Calculated properties

Crystal & Symmetry & Case & Functional & Remark & Calculated minimum direct energy gap [eV] & experimental value \\
\hline
Al₄O₅ & Cmcm, No. 63 & external pressure of 10 GPa & r2SCAN & - & 1.119 & - \\
Al4As3Sb & Cm & +4.5% biaxial strain in the (010) plane & GW (G0W0 from PBE) & - & 1.141 & - \\
Ge3Si3N8 & P-6 & - & revPBE & - & 3.114 & - \\
HfSSe & R3m & - & PBE0 & - & 1.739 & - \\
W₂S₃Te & Imm2, No. 44 & under uniaxial strain of +1% in the [100] direction & rev-vdW-DF2 & - & 0.674 & - \\
BaSrZr₂O₆ & P4/mmm, No. 123 & (001)-plane biaxial strain: +1% & HSE06@PBE & - & 5.362 & - \\
AgCuO & Cmme, No. 67 & under uniaxial strain of +2.4% in the [001] direction & HSE06 & doubtful: the step to a band edge, which was taken from another method's bands, may not hold here & 1.525 & - \\
Mg₄GeSnO₈ & P3m1, No. 156 & - & PBE & - & 2.558 & - \\
Ge3Si & P-6m2 & - & HSE06 & - & 0.905 & - \\
Sn₃S₂Se₄ & R3, No. 146 & external pressure of 2 GPa & HSE06@PBE & - & 1.403 & - \\
Ga3AlO6 & Cm & -0.5% biaxial strain in the (001) plane & HSE06@PBE & - & 4.589 & Al0.5Ga1.5O3 (alloy, monoclinic beta, C2/m): band gap = 5.15 eV (film, XPS energy loss onset) \\
SnPI & Cm, No. 8 & - & PBE+D3 & - & 0.569 & - \\